Relaxed structures from a DFT study of W on Sr's site in SrBi2Ta2O9 (Cmc21)

They can include metastable forms and reference structures, such as a clean host or a free molecule. Learned potentials proposed many of the starting structures, and made any amorphous part.

A periodic cell (Bi36O162Sr17Ta36W, charge +2, atomic moments summing to 1.8 μB), relaxed in r2SCAN:
252
Lattice="12.5713 8.3291 0 12.5713 -8.3291 0 0 0 -16.6749" pbc="T T T"
O 12.571 -4.062 -16.639
W 12.571 -6.065 -16.427
Bi 5.122 1.537 -16.363
Bi 20.02 1.538 -16.363
Bi 7.533 -1.212 -16.294
Bi 17.609 -1.212 -16.293
Bi 7.572 4.365 -16.293
Bi 17.572 4.364 -16.293
O 10.402 -2.682 -15.533
O 14.74 -2.683 -15.533
O 10.454 2.853 -15.493
O 14.687 2.852 -15.492
O 10.815 -5.497 -15.421
O 14.326 -5.497 -15.421
O 2.299 0.035 -15.447
O 22.841 0.035 -15.447
O 10.867 0.055 -15.372
O 14.276 0.054 -15.372
O 10.893 5.607 -15.389
O 14.248 5.607 -15.39
O 6.295 -2.68 -15.099
O 18.847 -2.681 -15.099
O 6.285 0.1 -15.102
O 18.857 0.1 -15.102
O 6.326 2.858 -15.092
O 18.816 2.859 -15.092
O 12.57 -7.049 -14.658
O 12.571 -1.621 -14.105
O 8.618 -1.011 -14.082
O 16.525 -1.012 -14.081
O 12.571 3.926 -14.058
O 8.632 4.58 -14.09
O 16.51 4.58 -14.091
Ta 10.466 -1.336 -13.966
Ta 14.676 -1.336 -13.966
Ta 2.182 1.405 -14
Sr 12.571 1.42 -13.965
Ta 22.96 1.405 -14
O 3.982 1.768 -13.971
O 21.16 1.769 -13.971
Ta 10.479 4.204 -13.993
Ta 14.663 4.204 -13.993
Sr 12.571 6.987 -14.023
Sr 12.571 -4.081 -13.89
Bi 7.498 -4.312 -13.518
Bi 17.645 -4.311 -13.519
Bi 5.025 -1.537 -13.514
Bi 20.118 -1.537 -13.514
Bi 7.548 1.238 -13.513
Bi 17.594 1.238 -13.512
O 10.486 -2.861 -12.749
O 14.656 -2.861 -12.748
O 1.891 -0.017 -12.73
O 23.251 -0.017 -12.731
O 10.463 2.72 -12.711
O 14.679 2.721 -12.71
O 10.95 -5.612 -12.643
O 14.192 -5.612 -12.643
O 10.874 -0.046 -12.592
O 14.268 -0.046 -12.592
O 10.892 5.535 -12.611
O 14.25 5.535 -12.611
O 6.291 -2.843 -12.312
O 18.851 -2.843 -12.313
O 6.27 -0.06 -12.316
O 18.873 -0.06 -12.315
O 6.338 2.724 -12.299
O 18.803 2.724 -12.298
O 8.64 -4.561 -11.362
O 16.502 -4.562 -11.361
O 3.927 -1.681 -11.383
O 21.215 -1.681 -11.383
O 12.571 -3.906 -11.265
O 8.625 1.022 -11.311
O 16.517 1.022 -11.312
O 12.571 1.641 -11.271
Ta 10.478 -4.174 -11.216
Ta 14.664 -4.174 -11.216
Sr 12.571 -1.376 -11.156
Ta 10.468 1.407 -11.195
Ta 14.674 1.407 -11.195
Sr 12.571 4.174 -11.191
Ta 10.496 6.946 -11.205
Ta 14.647 6.946 -11.205
O 12.571 7.162 -11.189
Sr 12.571 -6.949 -11.13
Bi 7.538 -1.189 -10.732
Bi 17.604 -1.189 -10.732
Bi 5.042 1.583 -10.739
Bi 20.099 1.583 -10.738
Bi 7.536 4.347 -10.733
Bi 17.606 4.347 -10.732
O 10.434 -2.689 -9.961
O 14.707 -2.689 -9.961
O 2.127 0.107 -9.945
O 23.015 0.107 -9.946
O 10.449 2.875 -9.928
O 14.693 2.875 -9.927
O 10.862 -5.486 -9.819
O 14.28 -5.487 -9.819
O 10.863 0.068 -9.813
O 14.28 0.067 -9.814
O 10.831 5.625 -9.818
O 14.311 5.625 -9.818
O 6.289 -2.659 -9.539
O 18.853 -2.659 -9.54
O 6.27 0.111 -9.528
O 18.872 0.111 -9.528
O 6.306 2.899 -9.539
O 18.836 2.899 -9.538
O 12.571 -7.16 -8.499
O 12.571 -1.629 -8.516
O 8.614 -0.999 -8.518
O 16.529 -1 -8.518
O 3.957 1.792 -8.526
O 21.185 1.792 -8.525
O 12.571 3.953 -8.512
O 8.619 4.564 -8.494
O 16.524 4.564 -8.493
Ta 10.456 -6.919 -8.425
Ta 14.685 -6.919 -8.425
Sr 12.571 -4.153 -8.395
Ta 10.463 -1.372 -8.429
Ta 14.679 -1.372 -8.429
Sr 12.571 1.407 -8.408
Ta 10.467 4.201 -8.418
Ta 14.675 4.201 -8.417
Sr 12.571 6.966 -8.399
Bi 5.015 -1.559 -7.96
Bi 20.127 -1.559 -7.96
Bi 7.538 -4.325 -7.944
Bi 17.604 -4.324 -7.945
Bi 7.543 1.207 -7.949
Bi 17.599 1.207 -7.948
O 10.464 -2.858 -7.164
O 14.678 -2.858 -7.163
O 2.118 -0.075 -7.161
O 23.024 -0.075 -7.162
O 10.462 2.705 -7.16
O 14.68 2.706 -7.159
O 10.858 -5.608 -7.016
O 14.284 -5.608 -7.016
O 10.87 -0.054 -7.035
O 14.273 -0.054 -7.036
O 10.883 5.515 -7.024
O 14.259 5.516 -7.024
O 6.285 -2.857 -6.754
O 18.857 -2.857 -6.754
O 6.288 2.677 -6.753
O 18.854 2.677 -6.752
O 6.249 -0.074 -6.737
O 18.893 -0.075 -6.738
O 8.624 1.004 -5.75
O 16.518 1.005 -5.751
O 8.609 -4.533 -5.736
O 16.533 -4.534 -5.736
O 12.571 -3.935 -5.702
O 3.941 -1.781 -5.744
O 21.201 -1.781 -5.745
Sr 12.571 -1.4 -5.655
Ta 10.465 1.4 -5.66
Ta 14.678 1.4 -5.66
O 12.571 1.622 -5.709
O 12.571 7.222 -5.692
Sr 12.571 -6.92 -5.623
Ta 10.46 -4.178 -5.64
Ta 14.682 -4.178 -5.64
Ta 2.096 -1.381 -5.636
Ta 23.045 -1.381 -5.636
Sr 12.571 4.162 -5.613
Bi 7.514 -1.22 -5.175
Bi 17.63 -1.22 -5.174
Bi 5.054 1.568 -5.2
Bi 20.088 1.568 -5.199
Bi 7.585 4.371 -5.183
Bi 17.557 4.37 -5.183
O 10.457 -2.672 -4.399
O 14.685 -2.672 -4.398
O 2.166 0.124 -4.377
O 22.975 0.124 -4.378
O 10.447 2.869 -4.387
O 14.695 2.868 -4.386
O 10.851 -5.447 -4.189
O 14.292 -5.447 -4.188
O 10.86 0.065 -4.239
O 14.283 0.065 -4.239
O 10.874 5.633 -4.245
O 14.268 5.632 -4.245
O 6.273 -2.692 -3.98
O 18.869 -2.693 -3.98
O 6.272 0.103 -3.971
O 18.87 0.104 -3.972
O 6.327 2.861 -3.981
O 18.815 2.862 -3.981
O 12.571 -7.192 -3.042
O 12.571 3.908 -2.972
O 8.635 4.576 -2.964
O 16.508 4.575 -2.964
Sr 12.571 -4.134 -2.889
O 12.571 -1.623 -2.946
Ta 10.475 -1.341 -2.912
Ta 14.668 -1.341 -2.911
O 8.616 -1.044 -2.934
O 16.526 -1.045 -2.933
Ta 10.487 4.194 -2.854
Ta 14.655 4.194 -2.854
Ta 10.509 -6.955 -2.842
Ta 14.633 -6.954 -2.842
Sr 12.571 1.403 -2.838
O 3.873 1.871 -2.829
O 21.269 1.872 -2.83
Sr 12.571 6.957 -2.813
Bi 7.471 -4.313 -2.478
Bi 17.672 -4.313 -2.478
Bi 4.966 -1.571 -2.36
Bi 20.179 -1.572 -2.356
Bi 7.553 1.206 -2.413
Bi 17.59 1.206 -2.412
O 10.525 -2.951 -1.66
O 14.617 -2.951 -1.659
O 2.153 -0.155 -1.659
O 22.987 -0.155 -1.66
O 10.461 2.675 -1.616
O 14.682 2.675 -1.615
O 10.858 -0.101 -1.453
O 14.285 -0.1 -1.454
O 10.917 5.476 -1.464
O 14.226 5.476 -1.463
O 11.109 -5.749 -1.256
O 14.033 -5.749 -1.255
O 6.277 -2.848 -1.199
O 18.866 -2.849 -1.198
O 6.248 -0.057 -1.174
O 18.895 -0.056 -1.173
O 6.334 2.693 -1.222
O 18.809 2.693 -1.222
O 8.537 -4.492 -0.204
O 16.605 -4.494 -0.204
O 3.917 -1.812 -0.242
O 21.225 -1.814 -0.243
O 8.619 1.002 -0.195
O 16.523 1.002 -0.194
O 12.571 1.604 -0.17
Ta 10.316 -4.082 -0.128
Ta 14.825 -4.082 -0.127
Ta 2.067 -1.352 -0.084
Sr 12.571 -1.37 -0.051
Ta 23.077 -1.351 -0.084
Ta 10.461 1.383 -0.091
Ta 14.681 1.383 -0.09
Sr 12.571 4.139 -0.054
O 12.569 7.261 -0.121

A periodic cell (Bi36O162Sr17Ta36W, charge +3, atomic moments summing to 0.9 μB), relaxed in r2SCAN:
252
Lattice="12.5713 8.3291 0 12.5713 -8.3291 0 0 0 -16.6749" pbc="T T T"
Bi 7.523 -1.192 -16.297
Bi 17.622 -1.192 -16.295
Bi 5.009 1.56 -16.3
Bi 20.138 1.562 -16.297
Bi 7.47 4.3 -16.323
Bi 17.676 4.301 -16.324
O 11.126 -5.633 -15.533
O 14.016 -5.633 -15.533
O 10.496 2.868 -15.491
O 14.65 2.864 -15.488
O 10.964 5.691 -15.462
O 14.184 5.686 -15.461
O 10.455 -2.773 -15.442
O 14.687 -2.775 -15.441
O 2.275 0.007 -15.409
O 10.848 0.047 -15.401
O 14.297 0.044 -15.402
O 22.854 0.011 -15.412
O 6.335 -2.691 -15.097
O 18.809 -2.692 -15.097
O 6.252 0.093 -15.082
O 18.894 0.092 -15.081
O 6.272 2.872 -15.101
O 18.871 2.873 -15.1
O 3.866 1.925 -14.188
O 21.275 1.93 -14.187
O 8.651 4.605 -14.171
O 16.496 4.602 -14.169
O 12.571 -1.595 -14.102
O 8.628 -0.997 -14.083
O 16.517 -1.001 -14.082
O 12.573 3.991 -14.076
Ta 10.504 -6.946 -13.976
Ta 14.638 -6.945 -13.977
Ta 10.473 -1.316 -13.957
Ta 14.671 -1.318 -13.957
Sr 12.573 1.451 -13.999
Ta 10.488 4.227 -14.021
Ta 14.659 4.226 -14.021
O 12.568 -7.227 -13.947
Sr 12.57 -4.085 -13.927
Sr 12.575 6.958 -13.943
Bi 7.569 -4.314 -13.514
Bi 17.575 -4.313 -13.516
Bi 5.047 -1.562 -13.534
Bi 20.098 -1.561 -13.534
Bi 7.531 1.238 -13.505
Bi 17.613 1.239 -13.503
O 10.869 -5.532 -12.654
O 14.271 -5.532 -12.655
O 10.483 -2.789 -12.686
O 14.66 -2.789 -12.684
O 2.18 -0.002 -12.665
O 22.96 -0.003 -12.667
O 10.466 2.779 -12.72
O 14.679 2.779 -12.718
O 10.89 0.002 -12.615
O 14.255 0.003 -12.617
O 10.859 5.565 -12.633
O 14.287 5.566 -12.633
O 6.303 -2.844 -12.305
O 18.841 -2.845 -12.307
O 6.266 -0.069 -12.31
O 18.88 -0.068 -12.309
O 6.282 2.702 -12.328
O 18.861 2.703 -12.327
O 8.624 -4.518 -11.307
O 16.518 -4.521 -11.308
O 12.571 -3.904 -11.265
O 3.952 -1.765 -11.281
O 21.193 -1.769 -11.281
O 8.631 1.045 -11.343
O 16.514 1.044 -11.343
O 12.573 1.672 -11.287
O 12.572 7.219 -11.31
Sr 12.571 -6.915 -11.189
Ta 10.47 -4.147 -11.206
Ta 14.673 -4.147 -11.207
Ta 2.113 -1.382 -11.198
Sr 12.573 -1.367 -11.164
Ta 23.032 -1.382 -11.199
Ta 10.473 1.426 -11.214
Ta 14.671 1.426 -11.213
Sr 12.573 4.193 -11.216
Bi 7.534 -1.193 -10.75
Bi 17.61 -1.19 -10.749
Bi 5.03 1.59 -10.733
Bi 20.115 1.59 -10.732
Bi 7.539 4.374 -10.741
Bi 17.605 4.373 -10.74
O 10.459 -2.676 -9.919
O 14.684 -2.68 -9.916
O 2.108 0.083 -9.91
O 23.035 0.085 -9.913
O 10.446 2.886 -9.933
O 14.701 2.883 -9.93
O 10.866 -5.487 -9.833
O 14.277 -5.489 -9.834
O 10.855 0.091 -9.83
O 14.29 0.089 -9.831
O 10.892 5.624 -9.827
O 14.253 5.623 -9.828
O 6.308 -2.661 -9.537
O 18.836 -2.661 -9.537
O 6.278 0.119 -9.537
O 18.866 0.12 -9.536
O 6.303 2.89 -9.529
O 18.841 2.89 -9.529
O 12.571 -7.142 -8.489
O 12.572 -1.573 -8.494
O 8.615 -0.968 -8.512
O 16.53 -0.97 -8.513
O 3.953 1.8 -8.519
O 21.19 1.8 -8.518
O 12.573 3.936 -8.501
O 8.633 4.596 -8.525
O 16.512 4.597 -8.525
Ta 10.467 -6.9 -8.435
Ta 14.676 -6.899 -8.435
Sr 12.572 -4.118 -8.414
Ta 10.461 -1.339 -8.425
Ta 14.683 -1.339 -8.425
Sr 12.573 1.416 -8.411
Ta 10.478 4.206 -8.441
Ta 14.667 4.206 -8.441
Sr 12.572 6.996 -8.424
Bi 7.548 -4.312 -7.972
Bi 17.596 -4.313 -7.972
Bi 5.035 -1.54 -7.978
Bi 20.108 -1.539 -7.978
Bi 7.54 1.235 -7.982
Bi 17.604 1.236 -7.979
O 10.464 -2.81 -7.137
O 14.681 -2.808 -7.134
O 2.11 -0.042 -7.143
O 23.033 -0.045 -7.146
O 10.448 2.745 -7.14
O 14.698 2.747 -7.137
O 10.865 -5.572 -7.038
O 14.278 -5.571 -7.039
O 10.861 -0.004 -7.036
O 14.284 -0.003 -7.037
O 10.895 5.535 -7.047
O 14.251 5.536 -7.048
O 6.302 -2.841 -6.767
O 18.842 -2.841 -6.767
O 6.266 -0.045 -6.755
O 18.878 -0.046 -6.756
O 6.3 2.716 -6.755
O 18.844 2.717 -6.755
O 3.955 -1.776 -5.762
O 21.19 -1.779 -5.762
Sr 12.572 -6.923 -5.664
O 8.617 -4.53 -5.74
O 16.527 -4.532 -5.74
Ta 10.466 -4.163 -5.653
Ta 14.678 -4.163 -5.653
O 12.572 -3.916 -5.705
Ta 2.11 -1.398 -5.682
Sr 12.573 -1.375 -5.667
O 8.626 1.037 -5.715
O 16.519 1.035 -5.716
Ta 10.469 1.433 -5.654
Ta 14.675 1.432 -5.654
O 12.573 1.661 -5.708
Ta 10.464 6.931 -5.683
O 12.571 7.215 -5.68
Sr 12.573 4.183 -5.617
Bi 7.561 -1.164 -5.217
Bi 17.584 -1.163 -5.217
Bi 5.039 1.591 -5.22
Bi 20.108 1.592 -5.217
Bi 7.534 4.364 -5.222
Bi 17.609 4.362 -5.221
O 10.477 -2.68 -4.37
O 14.666 -2.683 -4.367
O 2.175 0.095 -4.388
O 22.966 0.099 -4.392
O 10.886 0.077 -4.258
O 14.259 0.073 -4.258
O 10.475 2.889 -4.343
O 14.671 2.886 -4.34
O 10.862 5.639 -4.257
O 14.284 5.637 -4.258
O 10.859 -5.466 -4.224
O 14.285 -5.468 -4.224
O 6.329 -2.681 -4.006
O 18.815 -2.682 -4.005
O 6.265 0.091 -3.98
O 18.88 0.091 -3.979
O 6.297 2.881 -3.988
O 18.848 2.882 -3.988
O 12.569 -7.231 -3.061
O 8.623 -0.989 -2.987
O 16.523 -0.991 -2.986
Sr 12.572 -4.101 -2.939
O 12.571 -1.609 -2.899
Ta 10.471 -1.313 -2.922
Ta 14.675 -1.315 -2.92
Ta 2.088 1.348 -2.913
Ta 23.056 1.348 -2.915
O 3.896 1.85 -2.911
O 21.248 1.854 -2.916
O 12.574 4 -2.912
Ta 10.47 4.238 -2.851
Ta 14.677 4.236 -2.851
O 8.629 4.589 -2.943
O 16.517 4.588 -2.946
Sr 12.574 6.956 -2.903
Sr 12.573 1.457 -2.85
Bi 7.543 -4.334 -2.467
Bi 17.602 -4.334 -2.467
Bi 5.125 -1.535 -2.487
Bi 20.021 -1.536 -2.486
Bi 7.549 1.249 -2.391
Bi 17.598 1.249 -2.389
O 10.442 -2.892 -1.622
O 14.699 -2.893 -1.62
O 2.232 -0.129 -1.626
O 22.905 -0.13 -1.631
O 10.482 2.751 -1.578
O 14.666 2.752 -1.576
O 10.842 -0.046 -1.479
O 14.303 -0.046 -1.479
O 11.096 -5.728 -1.373
O 14.045 -5.728 -1.373
O 10.918 5.603 -1.441
O 14.23 5.602 -1.441
O 6.35 -2.843 -1.216
O 18.795 -2.845 -1.216
O 6.291 -0.069 -1.211
O 18.855 -0.069 -1.21
O 6.281 2.709 -1.212
O 18.863 2.71 -1.211
O 8.659 -4.615 -0.182
O 16.482 -4.616 -0.183
O 12.571 -3.975 -0.195
O 8.609 1.072 -0.203
O 16.537 1.07 -0.203
O 12.573 1.604 -0.173
O 12.564 -8.053 -0.147
W 12.57 -6.308 -0.112
Ta 10.427 -4.076 -0.126
Ta 14.715 -4.077 -0.125
O 4.112 -1.741 -0.094
O 21.034 -1.747 -0.098
Ta 2.35 -1.357 -0.089
Ta 22.795 -1.356 -0.089
Sr 12.572 -1.327 -0.086
Ta 10.461 1.401 -0.1
Ta 14.684 1.401 -0.099
Sr 12.573 4.134 -0.099

A periodic cell (Bi36O162Sr17Ta36W), relaxed in r2SCAN:
252
Lattice="12.5713 8.3291 0 12.5713 -8.3291 0 0 0 -16.6749" pbc="T T T"
W 13.703 -7.177 -16.384
Bi 7.512 -1.207 -16.297
Bi 17.612 -1.214 -16.299
Bi 20.122 1.542 -16.29
Bi 4.941 1.586 -16.294
Bi 7.531 4.322 -16.303
Bi 17.638 4.298 -16.297
O 10.424 -2.651 -15.526
O 14.702 -2.672 -15.536
O 22.805 0.048 -15.459
O 10.48 2.873 -15.503
O 14.188 5.437 -15.454
O 14.124 -5.403 -15.371
O 14.269 0.03 -15.38
O 10.816 0.077 -15.365
O 14.664 2.768 -15.441
O 10.977 5.628 -15.415
O 10.79 -5.405 -15.321
O 2.212 -0.269 -15.254
O 6.305 -2.695 -15.111
O 18.847 -2.678 -15.108
O 6.232 0.07 -15.078
O 18.867 0.095 -15.092
O 18.862 2.845 -15.083
O 6.279 2.889 -15.102
O 12.611 -7.231 -14.465
Ta 10.483 -6.913 -14.056
O 12.559 -1.609 -14.071
O 16.517 -1.006 -14.071
Ta 2.13 1.4 -14.05
O 3.977 1.833 -14.106
O 16.508 4.542 -14.137
O 8.656 4.604 -14.138
Sr 12.534 -4.115 -13.96
Ta 10.435 -1.38 -13.999
Ta 14.668 -1.361 -13.979
O 8.59 -1.005 -14.042
Sr 12.557 1.378 -13.972
O 21.211 1.772 -13.999
O 12.574 3.889 -14.004
Ta 14.672 4.141 -13.975
Ta 10.497 4.198 -14.007
Sr 12.62 6.947 -13.987
Bi 7.566 -4.359 -13.497
Bi 17.608 -4.327 -13.517
Bi 5.046 -1.571 -13.529
Bi 20.128 -1.556 -13.525
Bi 7.519 1.2 -13.531
Bi 17.596 1.206 -13.509
O 10.453 -2.871 -12.738
O 14.667 -2.858 -12.734
O 23.234 -0.035 -12.727
O 10.42 2.724 -12.721
O 14.718 2.701 -12.678
O 10.975 -5.638 -12.612
O 14.19 -5.584 -12.62
O 14.265 -0.05 -12.596
O 2.029 0.005 -12.597
O 10.858 -0.047 -12.602
O 10.896 5.526 -12.621
O 14.302 5.523 -12.628
O 6.309 -2.874 -12.314
O 18.869 -2.864 -12.319
O 6.253 -0.081 -12.307
O 18.872 -0.084 -12.311
O 6.305 2.695 -12.309
O 18.832 2.688 -12.307
O 8.649 -4.605 -11.37
O 21.219 -1.708 -11.375
O 16.505 -4.565 -11.328
Ta 14.654 -4.217 -11.252
O 12.557 -3.901 -11.253
O 3.964 -1.754 -11.31
O 8.609 1.011 -11.307
O 16.513 0.979 -11.296
O 12.57 1.643 -11.293
Sr 12.588 -6.981 -11.161
Ta 10.495 -4.199 -11.227
Ta 2.118 -1.379 -11.218
Sr 12.549 -1.394 -11.196
Ta 10.457 1.386 -11.227
Ta 14.668 1.369 -11.192
Sr 12.571 4.173 -11.19
Ta 10.499 6.95 -11.235
O 12.595 7.138 -11.196
Bi 7.538 -1.196 -10.732
Bi 17.602 -1.211 -10.734
Bi 5.029 1.574 -10.745
Bi 20.105 1.553 -10.747
Bi 7.539 4.335 -10.735
Bi 17.61 4.344 -10.736
O 10.416 -2.711 -9.953
O 14.674 -2.711 -9.951
O 23.031 0.091 -9.949
O 10.464 2.849 -9.93
O 14.695 2.822 -9.895
O 10.876 -5.505 -9.821
O 14.274 -5.517 -9.816
O 2.139 0.008 -9.818
O 14.241 0.04 -9.819
O 10.862 0.052 -9.835
O 10.837 5.609 -9.834
O 14.304 5.565 -9.832
O 6.299 -2.678 -9.534
O 18.854 -2.68 -9.536
O 6.264 0.1 -9.531
O 18.87 0.088 -9.533
O 6.298 2.882 -9.543
O 18.846 2.87 -9.542
O 12.577 -7.187 -8.492
O 12.551 -1.638 -8.51
Ta 14.664 -1.403 -8.462
O 8.607 -0.989 -8.528
O 16.506 -1.011 -8.543
O 3.948 1.801 -8.504
O 21.188 1.771 -8.527
O 12.573 3.94 -8.496
O 8.611 4.541 -8.511
O 16.533 4.544 -8.491
Ta 10.461 -6.93 -8.436
Ta 14.676 -6.924 -8.413
Sr 12.567 -4.157 -8.417
Ta 10.46 -1.375 -8.444
Sr 12.545 1.407 -8.419
Ta 10.464 4.193 -8.433
Ta 14.679 4.191 -8.441
Sr 12.575 6.943 -8.434
Bi 17.592 -4.333 -7.961
Bi 5.024 -1.577 -7.953
Bi 7.543 1.201 -7.959
Bi 7.541 -4.353 -7.949
Bi 20.118 -1.571 -7.947
Bi 17.613 1.206 -7.947
O 14.674 -2.869 -7.169
O 10.458 -2.847 -7.163
O 23.03 -0.079 -7.167
O 10.865 -5.597 -7.05
O 10.85 -0.041 -7.053
O 10.46 2.719 -7.147
O 14.669 2.72 -7.128
O 14.247 -5.6 -7.01
O 14.252 -0.061 -7.048
O 2.128 0.002 -7.029
O 10.881 5.514 -7.049
O 14.276 5.536 -7.041
O 6.295 -2.874 -6.758
O 18.856 -2.888 -6.751
O 18.869 -0.111 -6.756
O 6.28 2.672 -6.756
O 6.245 -0.067 -6.745
O 18.84 2.685 -6.746
O 16.504 -4.558 -5.755
O 8.606 -4.543 -5.755
O 8.608 1.012 -5.756
O 16.507 0.982 -5.755
Ta 10.455 -4.185 -5.656
Ta 14.656 -4.167 -5.653
O 12.567 -3.929 -5.7
O 3.945 -1.784 -5.731
O 21.196 -1.799 -5.747
Ta 14.659 1.357 -5.688
O 12.56 1.632 -5.717
Sr 12.556 4.15 -5.654
O 12.577 7.203 -5.692
Sr 12.542 -6.939 -5.647
Sr 12.538 -1.398 -5.647
Ta 23.039 -1.379 -5.643
Ta 10.458 1.391 -5.646
Ta 14.672 6.912 -5.641
Bi 7.546 -1.201 -5.173
Bi 17.61 -1.21 -5.171
Bi 5.041 1.572 -5.219
Bi 17.626 4.321 -5.184
Bi 7.551 4.353 -5.163
Bi 20.148 1.567 -5.126
O 10.445 -2.69 -4.393
O 14.675 -2.657 -4.428
O 22.989 0.091 -4.399
O 14.706 2.827 -4.36
O 10.433 2.863 -4.36
O 10.844 -5.493 -4.272
O 10.858 0.059 -4.274
O 14.248 0.055 -4.256
O 10.889 5.614 -4.261
O 14.247 5.579 -4.263
O 14.288 -5.456 -4.161
O 2.154 -0.003 -4.205
O 6.304 -2.68 -3.989
O 18.861 -2.678 -3.976
O 6.254 0.1 -3.98
O 18.874 0.094 -3.968
O 6.274 2.864 -3.974
O 18.852 2.866 -3.962
O 12.545 -7.18 -3.054
O 8.591 -0.993 -3.021
O 16.511 -1.006 -2.968
O 21.208 1.772 -2.983
O 12.568 3.885 -2.97
Ta 14.627 -6.935 -2.865
Sr 12.505 -4.138 -2.852
O 12.545 -1.617 -2.929
Ta 10.438 -1.378 -2.881
Ta 14.66 -1.362 -2.908
Sr 12.544 1.374 -2.855
Ta 14.658 4.14 -2.909
Ta 10.499 4.213 -2.856
O 8.647 4.594 -2.929
O 16.497 4.556 -2.935
Sr 12.564 6.987 -2.866
Ta 10.511 -6.922 -2.824
O 3.873 1.846 -2.827
Bi 7.605 -4.357 -2.366
Bi 17.568 -4.338 -2.401
Bi 5.061 -1.59 -2.431
Bi 20.132 -1.575 -2.389
Bi 7.503 1.231 -2.393
Bi 17.62 1.214 -2.394
O 14.674 -2.965 -1.719
O 23.01 -0.125 -1.651
O 10.389 -2.83 -1.618
O 10.472 2.74 -1.572
O 14.647 2.721 -1.559
O 10.844 -5.56 -1.509
O 14.285 -0.095 -1.471
O 10.8 -0.029 -1.495
O 10.995 5.538 -1.474
O 14.175 5.529 -1.51
O 2.079 0.038 -1.37
O 14.028 -5.815 -1.227
O 6.327 -2.875 -1.202
O 18.835 -2.851 -1.184
O 6.263 -0.107 -1.211
O 18.889 -0.08 -1.174
O 6.264 2.7 -1.205
O 18.877 2.669 -1.189
O 16.429 -4.596 -0.244
O 8.62 -4.545 -0.229
O 12.536 -3.798 -0.21
O 3.965 -1.842 -0.206
O 21.245 -1.802 -0.227
O 16.524 1.015 -0.201
O 8.579 1.06 -0.172
O 12.557 1.56 -0.175
Ta 10.488 -4.192 -0.098
Ta 14.602 -4.095 -0.128
Sr 12.507 -1.323 -0.065
Ta 23.054 -1.34 -0.084
Ta 10.427 1.382 -0.095
Ta 14.674 1.355 -0.089
Sr 12.54 4.048 -0.1
Ta 14.698 6.759 -0.084
O 12.666 7.555 -0.01
